compound, space group, functional, V/N [Å³/atom], measured
Ca₄GdO(BO₃)₃, "Cm, #8", r²SCAN, 12, volume = 12.49 Å³/atom (diffraction)
MgAlO(PO₄), "P2₁/c, #14", r²SCAN, 12, -